{"formula": "LaLuO3", "sg": "Pnma", "case": "+2% uniaxial strain along [100], other dimensions held", "xc": "DFT-PBEsol", "remark": "without LO-TO splitting", "highest-frequency Γ mode without LO–TO splitting [1/cm]": 602}
{"formula": "SnBeSe₂", "sg": "#186", "xc": "rVV10", "remark": "without LO-TO splitting", "highest-frequency Γ mode without LO–TO splitting [1/cm]": 434}
{"formula": "Na₂CdO₂", "sg": "#139", "xc": "PBEsol+D3", "remark": "without LO-TO splitting", "highest-frequency Γ mode without LO–TO splitting [1/cm]": 631}
{"formula": "AlInGa₂Sb₃As", "sg": "#8", "xc": "DFT-PBEsol", "remark": "without LO-TO splitting", "highest-frequency Γ mode without LO–TO splitting [1/cm]": 334}
{"formula": "In₅P₄Sb", "sg": "#160", "xc": "PET-OMat-S (machine-learned potential)", "remark": "without LO-TO splitting", "highest-frequency Γ mode without LO–TO splitting [1/cm]": 308}
{"formula": "wurtzite AlAs", "case": "-2.4% strain applied along the [0001] axis", "xc": "DFT-r2SCAN", "remark": "without LO-TO splitting", "highest-frequency Γ mode without LO–TO splitting [1/cm]": 376, "expt.": "unstrained AlAs (zinc blende, F-43m): highest zone-centre phonon = 363 cm⁻¹ (Raman)"}
{"formula": "GaTaO4", "sg": "Cmmm", "case": "+2% uniaxial strain along [100]", "xc": "DFT-PBEsol", "remark": "without LO-TO splitting", "highest-frequency Γ mode without LO–TO splitting [1/cm]": 787}
{"formula": "CrNi₃Zn₂", "sg": "#123", "case": "at the lattice parameters of MoNi₃Zn₂", "xc": "DFT-r2SCAN", "remark": "without LO-TO splitting", "highest-frequency Γ mode without LO–TO splitting [1/cm]": 256}
{"formula": "Rb₂MoI₄Br₂", "sg": "#139", "xc": "DFT-PBEsol", "remark": "without LO-TO splitting", "highest-frequency Γ mode without LO–TO splitting [1/cm]": 239}
{"formula": "MnRe₃Ga₄Si₄", "sg": "#107", "case": "-1.5% strain applied along the [110] axis", "xc": "DFT-PBEsol", "remark": "without LO-TO splitting", "highest-frequency Γ mode without LO–TO splitting [1/cm]": 446}
{"formula": "Sn₄PbSe₅", "sg": "#87", "case": "at 4 GPa", "xc": "DFT (LDA)", "remark": "without LO-TO splitting", "highest-frequency Γ mode without LO–TO splitting [1/cm]": 146}
{"formula": "WTi₃", "sg": "#65", "xc": "DFT-PBEsol", "remark": "without LO-TO splitting", "highest-frequency Γ mode without LO–TO splitting [1/cm]": 187}
{"formula": "Hg₂SSe", "sg": "#26", "xc": "DFT-r2SCAN", "remark": "without LO-TO splitting", "highest-frequency Γ mode without LO–TO splitting [1/cm]": 256}
{"formula": "MgCdZn₄Se₂Te₄", "sg": "#21", "case": "[100]–[010] shear strain: +3.6%", "xc": "DFT-PBEsol", "remark": "without LO-TO splitting", "highest-frequency Γ mode without LO–TO splitting [1/cm]": 286}
{"formula": "ZrTaSi", "sg": "Imma", "xc": "DFT-HSE06", "remark": "without LO-TO splitting", "highest-frequency Γ mode without LO–TO splitting [1/cm]": 422}
{"formula": "Ni₃Pd", "sg": "#139", "xc": "DFT-PBEsol", "remark": "without LO-TO splitting", "highest-frequency Γ mode without LO–TO splitting [1/cm]": 277}